## monoclinic Bi₄O₃(BO₃)₂ in P2₁/c
B3LYP results
electronic permittivity: 4.56

## diamond-cubic germanium
DFT-r2SCAN results
electronic permittivity: 17.5
experiment: electronic permittivity 16 (square of refractive index)

## orthorhombic potassium vanadium trioxide in Pbcm
DFT-PBEsol results
electronic permittivity: 3.34

## cubic strontium titanium trioxide
DFT-PBEsol results
electronic permittivity: 6.31
experiment: electronic permittivity 6.2 (square of refractive index)

## corundum-type Mg4Ta2O9 in P-3c1
DFT-HSE06 results
electronic permittivity: 3.46

## Li2SO4·H2O in P21
B3LYP results
electronic permittivity: 2.12

## ceria (CeO2) in Fm-3m
DFT-r2SCAN results
electronic permittivity: 6.93
experiment: electronic permittivity 5.31 (single crystal, transmissivity and reflectivity)

## LiMgPO4 in Pnma
r2SCAN+D3 results
electronic permittivity: 2.59

## tetragonal plumbous oxide in P4/nmm
DFT-r2SCAN results
electronic permittivity: 5.55

## Bi2Mo2O9 in P21/c, on the r2SCAN+rVV10 structure
DFT-r2SCAN results
electronic permittivity: 5.08

## Ba5Ta4O15 in P-3m1, on the r2SCAN+rVV10 structure
DFT-r2SCAN results
electronic permittivity: 4.42

## ZnTa2O6 in P42/mnm
r2SCAN0 results
electronic permittivity: 4.44

## orthorhombic calcium metaniobate in Pbcn
revPBE+D3 results
electronic permittivity: 4.67

## trigonal iron dibromide in P3̄m1, r2SCAN+D3 geometry
DFT-HSE06 results
remark: D3 may have made this false; on the structure from r²SCAN+D3
electronic permittivity: 3.95

## monoclinic samarium(III) phosphate
PBE+D3 results
electronic permittivity: 3.52

## rock-salt SrO in Fm-3m
RPBE results
electronic permittivity: 3.74
experiment: electronic permittivity 3.2 (rock-salt)

## rock-salt LiCl in Fm-3m
BLYP results
electronic permittivity: 2.84
experiment: electronic permittivity 2.76 (square of refractive index, labelled sodium D line)

## monoclinic tetraboron carbide in Cm
BLYP results
electronic permittivity: 6.77

## NdPO4 in P21/c
DFT-PBEsol results
electronic permittivity: 3.58

## CsCl-type caesium iodide in Pm3̄m
r2SCANh results
electronic permittivity: 3.04
experiment: electronic permittivity 3.07

## tetragonal Ba₉SrTi₁₀O₃₀ in P4
revPBE+D3 results
electronic permittivity: 6.02

## inverse perovskite barium lithium fluoride
BLYP results
electronic permittivity: 2.51

## antifluorite dimagnesium stannide in Fm3̄m, lattice parameters and atomic positions from r2SCAN+rVV10
DFT-r2SCAN results
electronic permittivity: 15.0
experiment: electronic permittivity 15.5

## rock-salt BaO in Fm-3m
revPBE results
electronic permittivity: 4.13
experiment: electronic permittivity 4 (298 K)

## Ca2InNbO6 in P21/c
r2SCAN+D3 results
electronic permittivity: 4.38

## KTiO(AsO4) in Pna21
PBE0 results
electronic permittivity: 3.18

## monoclinic zirconium triselenide in P2₁/m, lattice parameters and atomic positions from r2SCAN+rVV10
r2SCAN+rVV10 with independent particles and G0W0's gap results
electronic permittivity: 9.23

## tetragonal scheelite bismuth vanadium tetraoxide
DFT (LDA) results
electronic permittivity: 7.32

## rock-salt burnt lime, geometry: r2SCAN
DFT-PBEsol results
remark: on the structure from r²SCAN
electronic permittivity: 3.85
experiment: electronic permittivity 3.33 (rocksalt)

## cristobalite-type boron orthophosphate, structure relaxed with r2SCAN+D4
DFT-r2SCAN results
electronic permittivity: 2.55
experiment: electronic permittivity 2.7 (tetragonal I-4, single crystal, in the basal plane, 300 K, FTIR reflectivity)

## tetragonal Ba₂TbNbO₆ in I4/m
B3LYP results
electronic permittivity: 4.19

## α-stannous sulfide
revPBE+D3 results
electronic permittivity: 18.2
experiment: electronic permittivity 19 (single crystal, along b, 300 K, oscillator fit to polarised far-infrared reflectivity)